DFT results

compound & space group & case & measured & method & result \\
\hline
Pd$_3$S (palladium sulfide) & Cmcm, No. 63 & +3% uniaxial strain along [100] & unstrained Pd3S (orthorhombic high-temperature phase, Ama2): density 9.57 g/cm³ (quenched, X-ray) & r2SCAN & lattice parameter a 7.579 Å; lattice parameter b 5.315 Å; cell parameter along the c axis 6.260 Å; ρ 9.253 g/cc; avg. NN distance r$_{NN}$ 2.312 Å; min. S–1NN distance 2.291 Å \\
C$_7$H$_3$ClN$_2$O$_2$ & P-1, No. 2 & - & a = 7.226, b = 7.761, c = 7.797 Å (single crystal, 294 K, single-crystal X-ray diffraction, on the paper's own axes) & r2SCAN+D3(BJ) & lattice parameter a 7.099 Å; lattice parameter b 7.477 Å; cell parameter along the c axis 7.686 Å; ρ 1.662 g/cc; avg. NN distance r$_{NN}$ 1.223 Å; min. H–1NN distance 1.080 Å \\
CeRu2CP & Cmcm & +1.5% biaxial strain in the (001) plane & CeRu2CP (Cmcm): a = 3.89 Å (on the paper's own axes) & r2SCAN & lattice parameter a 3.919 Å; lattice parameter b 11.20 Å; cell parameter along the c axis 6.950 Å; ρ 8.390 g/cc; avg. NN distance r$_{NN}$ 2.150 Å; min. Ce–1NN distance 2.679 Å \\
Pd-Co-Pt-Ni compound Pd$_3$CoPtNi$_5$ & Pm, No. 6 & +1.5% biaxial strain in the (001) plane & - & PBEsol & lattice parameter a 6.435 Å; lattice parameter b 2.668 Å; cell parameter along the c axis 7.438 Å; ρ 11.57 g/cc; avg. NN distance r$_{NN}$ 2.516 Å; min. Ni–1NN distance 2.457 Å \\
HfPo & P6$_3$/mmc, No. 194 & - & a = 4.058, c = 6.717 Å & r2SCAN & lattice parameter a 3.730 Å; cell parameter along the c axis 8.561 Å; ρ 12.47 g/cc; avg. NN distance r$_{NN}$ 3.036 Å \\
In3Ga5Se5S3 & P3m1 & at 2 GPa & - & HSE06+D3 & lattice parameter a 3.754 Å; cell parameter along the c axis 31.44 Å; ρ 5.124 g/cc; avg. NN distance r$_{NN}$ 2.460 Å; min. S–1NN distance 2.373 Å; d$_{max}$ from S to its first coordination shell 2.482 Å \\
MgZnO$_2$ (magnesium zinc oxide) & I-42d, No. 122 & +0.75% biaxial strain in the (001) plane & - & PBEsol & lattice parameter a 4.576 Å; cell parameter along the c axis 9.089 Å; ρ 4.246 g/cc; avg. NN distance r$_{NN}$ 1.974 Å; min. O–1NN distance 1.971 Å; d$_{max}$ from O to its first coordination shell 1.983 Å \\
Cu-In compound Cu$_3$In & Pmmn, No. 59 & - & - & r2SCAN & lattice parameter a 4.304 Å; lattice parameter b 5.406 Å; cell parameter along the c axis 4.754 Å; ρ 9.171 g/cc; avg. NN distance r$_{NN}$ 2.585 Å \\
Mg$_4$NiRhCo$_2$Sb$_4$ & I222, No. 23 & - & - & PBEsol & lattice parameter a 5.959 Å; lattice parameter b 5.963 Å; cell parameter along the c axis 12.31 Å; ρ 6.556 g/cc; avg. NN distance r$_{NN}$ 2.621 Å \\
Hf4ZrSnN8 & Amm2 & - & - & r2SCAN & lattice parameter a 10.52 Å; lattice parameter b 3.101 Å; cell parameter along the c axis 10.31 Å; ρ 10.23 g/cc; avg. NN distance r$_{NN}$ 2.149 Å; min. Sn–1NN distance 2.145 Å \\
In$_3$Al$_4$P$_4$As$_3$ & R3m, No. 160 & at 1.5 GPa & - & HSE06 & lattice parameter a 4.023 Å; cell parameter along the c axis 69.48 Å; ρ 4.098 g/cc; avg. NN distance r$_{NN}$ 2.440 Å; min. P–1NN distance 2.361 Å; d$_{max}$ from P to its first coordination shell 2.538 Å \\
In$_3$GaP$_4$ (indium gallium phosphide) & R-3m, No. 166 & at 6 GPa & - & r2SCAN & lattice parameter a 3.744 Å; cell parameter along the c axis 36.76 Å; ρ 6.008 g/cc; avg. NN distance r$_{NN}$ 2.629 Å \\